* orthorhombic WP: optB88-vdW atomic volume 14.9 A^3/atom [experiment: volume = 14.39 Å³/atom (diffraction)]
* ordered ZnS0.4Se0.2Te0.4 (space group Cm): SevenNet-0 (machine-learned potential) atomic volume 24.4 A^3/atom
* K2HgSnSe4 (space group I-42m): SG4 atomic volume 27.9 A^3/atom [experiment: volume = 28.27 Å³/atom (diffraction)]
* Mo3C2P (space group R32): DFT (PBEsol) atomic volume 11.6 A^3/atom
* Sc2SnAs (space group R-3m): SevenNet-0 (machine-learned potential) atomic volume 22.9 A^3/atom
* Sr2OTe (space group P4/nmm): SevenNet-0 (machine-learned potential) atomic volume 27.7 A^3/atom
* Ti2NbSi2 (space group P4/mbm), +1.5% uniaxial strain along [110]: PET-OMat-S (machine-learned potential) atomic volume 15.7 A^3/atom
* Ce3Ni2O6 (space group I4/mmm): DFT (PBEsol) atomic volume 12.3 A^3/atom
* Ti2TaGe (space group Fm-3m): LAK atomic volume 16.6 A^3/atom
* Pt7Cu (space group Fm-3m): DFT (PBEsol) atomic volume 14.6 A^3/atom [experiment: volume = 14.77 Å³/atom (diffraction)]
* In2GaF5 (space group I4mm), +2% uniaxial strain along [110]: r2SCAN+rVV10 atomic volume 19.0 A^3/atom
* HgTe (space group F-43m), -0.5% uniaxial strain along [110]: B3PW91 atomic volume 35.8 A^3/atom [experiment: unstrained HgTe (F-43m): volume = 33.70 Å³/atom (diffraction)]
* cubic Ni4N, -2.4% biaxial strain in the (001) plane: OFR2 atomic volume 9.7 A^3/atom
* ReNi2 (space group Cmcm): optB86b-vdW atomic volume 11.9 A^3/atom
* CsScTe2 (space group P63/mmc): DFT (r2SCAN) atomic volume 36.3 A^3/atom
* NaRuF6 (space group R-3): hybrid DFT (HSE06) (remark: doubtful: it relaxed to a cell whose proportions differ from the given one's by over 8%) atomic volume 17.4 A^3/atom
* cubic CdS (space group F-43m): vdW-DF-cx atomic volume 25.0 A^3/atom [experiment: volume = 24.81 Å³/atom (diffraction)]
* HfNbN2 (space group Pmmn): hybrid DFT (HSE06) atomic volume 11.1 A^3/atom
* Ti2Pt3 (space group C2/m): EAM (force field) atomic volume 15.8 A^3/atom
* InAl2P2Sb (space group I-4m2): DFT (LDA) atomic volume 24.4 A^3/atom
* Pb7Si (space group P-43m): rSCAN atomic volume 39.0 A^3/atom
* face-centered cubic Ag: HSEsol+SOC atomic volume 16.8 A^3/atom [experiment: volume = 17.05 Å³/atom (293 K, diffraction)]
* MgZr3 (space group P-6m2): hybrid DFT (HSE06) atomic volume 23.4 A^3/atom
* PtNiCu2 (space group I-4m2): DFT (r2SCAN) atomic volume 12.3 A^3/atom
* Ba3Au2Zn2As4 (space group P-3m1), +1.5% uniaxial strain along [1-100]: DFT (r2SCAN) atomic volume 26.5 A^3/atom
* Cd2OS (space group P3m1): DFT (PBEsol) atomic volume 20.1 A^3/atom
* Zn2TiGeO6 (space group R3): hybrid DFT (HSE06) atomic volume 9.8 A^3/atom
* Zn2HfO4 (space group C2/m), -0.5% biaxial strain in the (010) plane: hybrid DFT (HSE06) atomic volume 12.8 A^3/atom
* ordered Cd0.6Hg0.4Se (space group R3m), +0.5% biaxial strain in the (10-10) plane: PBEsol+D3(BJ) atomic volume 28.4 A^3/atom
* NaInSnF6 (space group P312), -0.5% biaxial strain in the (0001) plane: SevenNet-0 (machine-learned potential) atomic volume 18.7 A^3/atom
* ZnGeS2 (space group R3m): rev-vdW-DF2 atomic volume 21.0 A^3/atom
* ordered Cd0.2Hg0.4Zn0.4O (space group R3m): DFT (PBEsol) atomic volume 14.5 A^3/atom